Computed values

| formula | space group | case | theory | remark | result | experimental value |
|---|---|---|---|---|---|---|
| Ge5STe4 | I4/mmm | - | vdW-DF-C09 | doubtful: the gap is so narrow that the bands may be crossed or inverted | calculated min. direct gap 0.092 eV | - |
| Al1 In1 O6 Sc2 | R3, No. 146 | at 4 gigapascals | HSE03 | - | calculated min. direct gap 5.508 eV | - |
| C1 Hf1 N3 Zr3 | R3m, No. 160 | - | DFT (PBE) | - | average volume per atom 12.3 Å³/atom | - |
| Ru1 Sn2 | I4/mcm, No. 140 | - | DFT (PBEsol) | - | formation enthalpy -0.19 eV per atom | - |
| Mg2GeO4 | P-3m1 | - | DFT (r2SCAN) | - | calculated electronic band gap 4.30 eV | Mg2GeO4 (spinel, Fd-3m): optical gap 5.1 eV (film, spectroscopic ellipsometry) |
| strontium chloride | P4₂/mnm, No. 136 | - | DFT (PBE) | - | average ε∞ 2.547; static refractive index n(0) averaged over directions 1.596; refractive index difference ne − no 0.034 | SrCl2 (Fm-3m): refractive index 1.65 (at 589 nm); SrCl2 (fluorite, Fm-3m): electronic permittivity 2.72 (low temperature) |
| As2 Br3 Ca6 Cl3 | P4mm, No. 99 | - | PBE0 | - | calculated min. direct gap 3.257 eV | - |
| As2 Sr1 Zn2 | P-3m1, No. 164 | - | DFT (PBE) | - | calculated min. direct gap 0.242 eV | - |
| NiPd | P4mm | - | MEAM (force field) | - | average volume per atom 13.0 Å³/atom | - |
| Al4 As3 Sb1 | P-43m, No. 215 | - | GFN1-xTB (tight binding) | - | average volume per atom 22.6 Å³/atom | - |
| Cu2 Nb1 S6 Ta1 | Pmc2₁, No. 26 | - | PET-OMAD-S (machine-learned potential) | - | bulk modulus K 49 GPa | - |
| PbHgSSe | P3m1 | at 2 GPa | GLLB-SC | - | calculated electronic band gap 0.89 eV | - |
| WMoO6 | - | sheet, -2% biaxial strain in its plane | GLLB-SC | - | electron effective mass 0.48 mₑ | - |
| Ge5 Sn3 | Pm, No. 6 | (001) plane strained biaxially by +0.5% | GFN1-xTB (tight binding) | - | elastic strain energy 0.352 meV atom⁻¹; average in-plane stress (tensile positive) 0.411 GPa | - |
| Ba1 Gd2 O5 Pd1 | P4/mbm, No. 127 | - | PBE+U | - | magnetization M 1.56 μ_B/atom | - |
| As1 Co1 P3 | C2/c, No. 15 | - | DFT (PBE) | - | average volume per atom 16.0 Å³/atom | - |
| Bi2S2Te | I41md | - | DFT (LDA) | doubtful | hole effective mass (harmonic mean over directions) 0.692 mₑ | - |
| ZrCoP | F-43m | - | MACE-MPA-0 (machine-learned potential) | - | bulk modulus K 192 GPa | - |
| Co3 Fe1 Mn1 Ni3 | P-4m2, No. 115 | (001) plane strained biaxially by -2% | DFT (PBEsol) | - | N(E) within ~0.2 eV of EF 1.209 states/eV per atom; DOS spin polarization near EF -4.79 %; maximum site-projected spin moment 2.718 μ_B; elastic strain energy 7.343 meV atom⁻¹; average in-plane stress (tensile positive) -5.695 GPa | - |
| GeSi3 | R3m | +1.5% biaxial strain in the (0001) plane, other dimensions held | DFT (PBEsol) | - | nearest-neighbor distance averaged over all atoms 2.382 angstrom; shortest Si–neighbor distance in the first coordination shell 2.360 angstrom; longest center-to-vertex distance in the Si coordination polyhedron 2.415 angstrom | - |
| SnGeO4 | Pmn21 | - | DFT (PBE) | - | hole effective mass (harmonic mean over directions) 1.517 mₑ | - |
| BP | P63mc | at 10 GPa | DFT (PBE) | - | lowest q = 0 optical phonon frequency ν_opt (minus sign if imaginary) 211.2 cm-1; average ε∞ 9.100 | BP (zinc-blende, F-43m) at ambient pressure: electronic permittivity 8.2 |
| Mo2 S1 Se3 | P3m1, No. 156 | - | PBE0@PBE | - | calculated min. direct gap 2.387 eV | - |
| CdI2-type vanadium ditelluride | - | [0001] axis strained by +3%, remaining dimensions unchanged | LDA (VWN) | - | magnetization M 0.00 μ_B/atom | - |
| Cd2 Se1 Te1 | R3m, No. 160 | (0001) plane strained biaxially by -1% | DFT (PBE) | - | lowest q = 0 optical phonon frequency ν_opt (minus sign if imaginary) 31.02 cm-1 | - |
| GaAlSb2 | P3m1 | - | vdW-DF | without LO-TO splitting | highest-frequency Γ mode without LO–TO splitting 298 cm-1 | - |
| Ba1 O2 Sr1 | R-3m, No. 166 | (0001) plane strained biaxially by -4.5% | DFT (PBE) | - | elastic strain energy 40.31 meV atom⁻¹; average in-plane stress (tensile positive) -7.559 GPa | - |
| CoFeB | Ima2 | +1.6% biaxial strain in the (001) plane, other dimensions held | DFT (PBEsol) | - | nearest-neighbor distance averaged over all atoms 2.124 angstrom; shortest B–neighbor distance in the first coordination shell 2.107 angstrom; longest center-to-vertex distance in the B coordination polyhedron 2.164 angstrom | - |
| Ga1 In3 Se3 Te1 | P3m1, No. 156 | - | PBE+D3 | - | calculated electronic band gap 0.16 eV | - |
| wurtzite gallium nitride | - | (0001) plane strained biaxially by +2% | DFT (PBEsol) | - | average volume per atom 12.2 Å³/atom | unstrained GaN (P63mc): volume 11.52 Å³/atom (diffraction) |
| Al2 Ge1 O6 Pb1 | P-3m1, No. 164 | - | DFT (LDA) | - | N(E) within ~0.2 eV of EF 0.114 states/eV per atom | - |
| half-Heusler lithium zinc phosphide | - | - | DFT (PBE) | doubtful: the result may have an error that comes from the set-up or the analysis | electron effective mass 0.32 mₑ | - |